Simulation summary

Within hybrid DFT (HSE06), cubic Cr<sub>4</sub>GaLiSe<sub>8</sub> (space group F-43m, no. 216) is found to have a computed E<sub>gap</sub> of 0.69 eV. orthorhombic NbTi<sub>2</sub>MnO<sub>8</sub> (space group Cmmm, no. 65) was studied in hybrid DFT (HSE06), where its computed E<sub>gap</sub> equals 2.72 eV. Within hybrid DFT (HSE06), RbCaErBr6 (space group P-31c) (remark: 4f levels left out) is found to have a computed E<sub>gap</sub> of 5.99 eV. Within r2SCAN+rVV10, monoclinic C<sub>5</sub>H<sub>4</sub>Cl<sub>2</sub>Cu<sub>3</sub>N<sub>3</sub> (space group P2<sub>1</sub>/m, no. 11) is found to have a computed E<sub>gap</sub> of 0.90 eV. Within hybrid DFT (HSE06), C2H3ClOS (space group Pnma) is found to have a computed E<sub>gap</sub> of 5.09 eV. Within hybrid DFT (HSE06), LaPtF7 (space group P21/c) is found to have a computed E<sub>gap</sub> of 4.79 eV. Within hybrid DFT (HSE06), triclinic WCrCa<sub>2</sub>O<sub>6</sub> (space group P-1, no. 2) is found to have a computed E<sub>gap</sub> of 0.72 eV. Within r2SCAN+rVV10, Rb2LiUTe4 (space group P2/m) is found to have a computed E<sub>gap</sub> of 0.45 eV. orthorhombic IrLa<sub>3</sub> (space group Cmcm, no. 63) was studied in DFT (r2SCAN), where its computed E<sub>gap</sub> equals 0.00 eV. monoclinic Ba<sub>3</sub>Si<sub>4</sub>As<sub>6</sub> (space group P2<sub>1</sub>/m, no. 11) was studied in hybrid DFT (HSE06), where its computed E<sub>gap</sub> equals 0.91 eV. Experiment gives Ta4Ba5O15 (P-3m1) a band gap of 3.98 eV (powder, UV-vis diffuse reflectance). hexagonal perovskite Ta<sub>4</sub>Ba<sub>5</sub>O<sub>15</sub> was studied in hybrid DFT (HSE06), where its computed E<sub>gap</sub> equals 4.55 eV. Cs3Pm3PaS8 (space group R-3m) was studied in hybrid DFT (HSE06) (remark: 4f levels left out), where its computed E<sub>gap</sub> equals 1.64 eV. Within hybrid DFT (HSE06), Au2F (space group P4/nmm) is found to have a computed E<sub>gap</sub> of 0.00 eV. In the lab, HfGe (Pnma) shows a band gap of 0 eV (metallic, no gap). Within hybrid DFT (HSE06), hexagonal HfGe (space group P6<sub>3</sub>/mmc, no. 194) is found to have a computed E<sub>gap</sub> of 0.00 eV. Within r2SCAN+rVV10, orthorhombic Rb<sub>2</sub>LiSb (space group Cmcm, #63) is found to have a computed E<sub>gap</sub> of 1.22 eV. Na2Ti3O7-type Ti<sub>3</sub>Li<sub>2</sub>O<sub>7</sub> was studied in DFT (r2SCAN), where its computed E<sub>gap</sub> equals 3.55 eV. NiSe3O9 (space group Cc) was studied in hybrid DFT (HSE06), where its computed E<sub>gap</sub> equals 4.17 eV. triclinic C<sub>10</sub>H<sub>13</sub>CuN<sub>3</sub>O<sub>6</sub> (space group P-1, no. 2) was studied in hybrid DFT (HSE06), where its computed E<sub>gap</sub> equals 3.59 eV. Within DFT (r2SCAN), ScRh4CuAl2 (space group P4/mmm) is found to have a computed E<sub>gap</sub> of 0.00 eV. Within hybrid DFT (HSE06), AgZn2AlS4 (space group I-42m) is found to have a computed E<sub>gap</sub> of 3.09 eV. tetragonal Ga<sub>3</sub>Ir (space group P4<sub>2</sub>/mnm, no. 136) was studied in hybrid DFT (HSE06), where its computed E<sub>gap</sub> equals 0.17 eV. Within hybrid DFT (HSE06), hexagonal V<sub>4</sub>PdS<sub>8</sub> (space group P6<sub>3</sub>/mmc, no. 194) is found to have a computed E<sub>gap</sub> of 0.00 eV. Within hybrid DFT (HSE06), monoclinic CsAuNH<sub>3</sub> (space group C2/c, no. 15) is found to have a computed E<sub>gap</sub> of 1.10 eV. Within hybrid DFT (HSE06), triclinic Fe<sub>2</sub>Ni<sub>2</sub>Li<sub>3</sub>O<sub>8</sub> (space group P-1, no. 2) is found to have a computed E<sub>gap</sub> of 1.00 eV. Within DFT (r2SCAN), BaCa3Ir (space group Pm-3m) is found to have a computed E<sub>gap</sub> of 0.00 eV. monoclinic Co<sub>3</sub>Zr<sub>4</sub> (space group C2/m, no. 12) was studied in DFT (r2SCAN), where its computed E<sub>gap</sub> equals 0.00 eV. Within r2SCAN+rVV10, monoclinic AuAsF<sub>7</sub> (space group P2<sub>1</sub>/c, no. 14) is found to have a computed E<sub>gap</sub> of 1.29 eV. Within hybrid DFT (HSE06), monoclinic ScY<sub>2</sub>Rb<sub>3</sub>Se<sub>6</sub> (space group C2/m, no. 12) is found to have a computed E<sub>gap</sub> of 2.60 eV. Within DFT (r2SCAN), orthorhombic ZnNiTi<sub>2</sub> (space group Pmma, no. 51) is found to have a computed E<sub>gap</sub> of 0.00 eV. Within DFT (r2SCAN), orthorhombic ScCmSe<sub>3</sub> (space group Cmcm, no. 63) is found to have a computed E<sub>gap</sub> of 0.56 eV. tetragonal Hg<sub>2</sub>AgBSe<sub>4</sub> (space group I-4, no. 82) was studied in hybrid DFT (HSE06), where its computed E<sub>gap</sub> equals 0.67 eV. Within hybrid DFT (HSE06), rhombohedral Tm<sub>5</sub>Ho<sub>3</sub>N<sub>8</sub> (space group R-3m, no. 166) (remark: 4f levels left out) is found to have a computed E<sub>gap</sub> of 0.96 eV.